Computed values

PBE run on L12 MnPt₃ in Pm3̄m, pressurized to 12 GPa finished: calculated band gap = 0.00 eV
PBE0@PBE run on B₈N₇P in Fmm2 finished: calculated band gap = 3.61 eV
PBE run on PbZnSeTe in P3m1 finished: calculated band gap = 0.59 eV
vdW-DF-cx run on cubic K2SeBr6 in Fm-3m finished: calculated band gap = 1.13 eV
r2SCAN0 run on MgCdSe2 in P3m1, on the lattice of MgCdS2 finished: calculated band gap = 3.83 eV
PBE0@PBE run on ordered Ga₀.₇₅Al₀.₂₅N in Pm finished: calculated band gap = 4.13 eV; vs lab value: Ga0.75Al0.25N (alloy, P63mc): band gap = 3.95 eV (film, 106 nm, 300 K, spectroscopic ellipsometry)
PBE run on Ga4PAs3 in Amm2, +3.6% uniaxial strain along [100] finished: calculated band gap = 0.23 eV; vs lab value: Ga4PAs3 (alloy, F-43m): band gap = 1.72 eV (film, photoluminescence)
PBEsol run on TaGe2 in P6222, +3% uniaxial strain along [0001] finished: calculated band gap = 0.00 eV; vs lab value: unstrained TaGe2 (C40, P6222): band gap = 0 eV (a metal, no gap)
LDA (VWN) run on Pb4SnS4Te in R3m, +4.5% uniaxial strain along [010] finished: calculated band gap = 0.00 eV
MS2 run on GeIrPtSi in P2₁/m, under uniaxial strain of -4.5% in the [010] direction finished: calculated band gap = 0.00 eV
PBEsol run on InLi₂Ni in F4̄3m, (111) in-plane biaxial strain of -1.2% finished: calculated band gap = 0.00 eV
PBEsol0 run on PtS₈SnZr₂ in C2/m, C2/m ordered phase, 67% dissimilar pairs finished: calculated band gap = 2.02 eV
PBE run on BiSbSe₃, two-dimensional structure finished: calculated band gap = 0.64 eV
LDA run on SrScGaO4 in I4mm finished: calculated band gap = 3.02 eV
PBE run on CuTe₂Zn in P4/mmm finished: calculated band gap = 0.00 eV
GW (G0W0 from PBE) run on ordered Zr₀.₂₅Ti₀.₇₅O₂ in C2/m, pressurized to 12 GPa finished: calculated band gap = 3.56 eV
HSE06@PBE run on Br₃Cs₃I₃Y in R3m, pressurized to 1 GPa finished: calculated band gap = 4.78 eV
PBE run on CuGeSTe in R3m finished: calculated band gap = 0.00 eV
HSE06@PBE run on ordered AsSbS₀.₅Te₂.₅, two-dimensional structure finished: calculated band gap = 0.60 eV
RPBE run on HfNbO₈Ti₂ in Pm finished: calculated band gap = 0.00 eV
HSEsol run on Pb₃S₆Sn₂Zn in P4mm, pressurized to 1.5 GPa finished: calculated band gap = 0.44 eV
r2SCAN run on ordered Hf₀.₅Zr₀.₅O₂ in I4̄m2 finished: calculated band gap = 4.58 eV
HSE06 run on GaP in P6₃mc, cell parameters taken from GaAs finished: calculated band gap = 1.83 eV; vs lab value: GaP (wurtzite, P63mc): band gap = 2.13 eV (nanostructure, 4 K)
GW (G0W0 from PBE) run on Ru4GeSi3 in R3 finished: calculated band gap = 0.38 eV